Calculated properties

HfS₄Ti in P-3m1, -2% biaxial strain in the (0001) plane
functional: optB88-vdW
cell volume per atom: 20.2 Å^3/atom

MoGe in P213, +1% biaxial strain in the (001) plane
functional: PBEsol
cell volume per atom: 15.3 Å^3/atom

B₃GaN₄ in Imm2, at 3 GPa
functional: r2SCAN+rVV10
cell volume per atom: 9.7 Å^3/atom

Co3TiSi8 in Cmmm, at 4 GPa
functional: PBE
cell volume per atom: 13.6 Å^3/atom

NbAs (niobium arsenide) in I4₁md
functional: PET-OMAD-S (machine-learned potential)
cell volume per atom: 17.2 Å^3/atom
experiment: volume 17.39 Å³/atom (diffraction)

ferroelectric LiNbO3 in R3c
functional: MACE-MPA-0 (machine-learned potential)
cell volume per atom: 11.2 Å^3/atom
experiment: volume 10.62 Å³/atom (293 K, diffraction)

LiAlO₂ (lithium aluminum oxide) in P4₁2₁2
functional: PET-MAD-S 1.6+D3(BJ) (machine-learned potential)
cell volume per atom: 10.2 Å^3/atom
experiment: volume 10.52 Å³/atom (diffraction)

CsF₂Na in R-3m, +1% biaxial strain in the (0001) plane
functional: revPBE
cell volume per atom: 22.0 Å^3/atom

CGeSnV in P3m1
functional: LDA
remark: doubtful
cell volume per atom: 17.7 Å^3/atom

GeNi₄Si₃ in Pm
functional: LDA
cell volume per atom: 11.8 Å^3/atom

C₂Ge₂NbSi₃ in Amm2
functional: PET-MAD-S 1.6 (machine-learned potential)
remark: doubtful: it relaxed to a cell whose proportions differ from the given one's by over 8%
cell volume per atom: 15.7 Å^3/atom

Ge₂Te₅Ti₂ in P-3m1
functional: rev-vdW-DF2
cell volume per atom: 25.9 Å^3/atom

MoPt2-type Pt₂V
functional: PBEsol
cell volume per atom: 14.2 Å^3/atom
experiment: volume 14.39 Å³/atom (diffraction)

FeNiPdPt in Pmmm, -3.6% biaxial strain in the (001) plane
functional: EAM (force field)
cell volume per atom: 12.5 Å^3/atom

Ni7Al2Ga2 in P-6m2, -2% biaxial strain in the (0001) plane
functional: PET-OMat-S (machine-learned potential)
cell volume per atom: 12.0 Å^3/atom

Ge₃Mn₄Si in R3, -1.5% biaxial strain in the (11-20) plane
functional: PET-OMat-S (machine-learned potential)
cell volume per atom: 12.9 Å^3/atom

CrPS₄ (chromium thiophosphate) in C2/m
functional: LDA
cell volume per atom: 18.7 Å^3/atom
experiment: CrPS4 (C2): volume 20.16 Å³/atom (diffraction)

GeSiC2 in R3m
functional: PBE
cell volume per atom: 11.8 Å^3/atom

AlO₆Sc₃ in Cm
functional: MACE-MPA-0 (machine-learned potential)
cell volume per atom: 11.5 Å^3/atom

Al₂CuIr in P4/mmm, at 4 GPa
functional: PBE
cell volume per atom: 13.2 Å^3/atom

Ga4SbAs2P in P-42m, +3% biaxial strain in the (001) plane
functional: PBE
cell volume per atom: 25.3 Å^3/atom

InAs (indium(III) arsenide) in P6₃/mmc
functional: GFN1-xTB (tight binding)
remark: doubtful: it relaxed to a cell whose proportions differ from the given one's by over 8%
cell volume per atom: 19.1 Å^3/atom
experiment: InAs (F-43m): volume 27.79 Å³/atom (diffraction)

Cd5STe4 in R3m
functional: PBEsol
cell volume per atom: 32.2 Å^3/atom

HfN₄V₃ in Cmmm
functional: PBEsol
cell volume per atom: 9.3 Å^3/atom